DFT results

DFT (r2SCAN) predicts that Ra3Dy4O9 (P3, No. 143) has a ΔH_f of -3.42 eV/atom.
r2SCAN+rVV10 gives Sr5Bi2Te2S6 (P-3m1, No. 164) a ΔH_f of -1.76 eV/atom.
DFT (r2SCAN) gives OsNb4N3H2 (P-6m2) (no spin) a ΔH_f of -0.71 eV/atom.
DFT (r2SCAN) gives Li2BeO2 (Ibam) a ΔH_f of -2.34 eV/atom.
vdW-DF-cx gives PbSbO2I (C2/m, No. 12) a ΔH_f of -1.16 eV/atom.
DFT (PBE) gives ScPd (Pm-3m) a ΔH_f of -0.90 eV/atom. Experiment gives it a formation enthalpy of -179 kJ/mol.
DFT (PBE) predicts that CsTl2MnS4 (Amm2, No. 38) has a ΔH_f of -0.58 eV/atom.
DFT (PBE) gives PaRuSbAs (P4/nmm, No. 129) a ΔH_f of -0.67 eV/atom.
hybrid DFT (HSE06) predicts that Al(CO3)(OH) (Cc) has a ΔH_f of -1.91 eV/atom.
DFT (r2SCAN) predicts that Sc2Ti5B8O2 (Immm, No. 71) has a ΔH_f of -1.54 eV/atom.
DFT (r2SCAN) predicts that BaCaZr2O6 (Pmc21) has a ΔH_f of -3.55 eV/atom.
PBE+U gives La4CuMn3O12 (P-1, No. 2) a ΔH_f of -2.75 eV/atom.
DFT (PBE) predicts that KAgSe (P4/nmm, No. 129) has a ΔH_f of -0.67 eV/atom.
DFT (r2SCAN) predicts that CaHf2O5 (Cc, No. 9) has a ΔH_f of -3.62 eV/atom.
hybrid DFT (HSE06) predicts that LuAgO2 (P6_3/mmc, No. 194) has a ΔH_f of -2.34 eV/atom.
hybrid DFT (HSE06) predicts that Na2ZrF6 (Fm-3m, No. 225) has a ΔH_f of -3.30 eV/atom.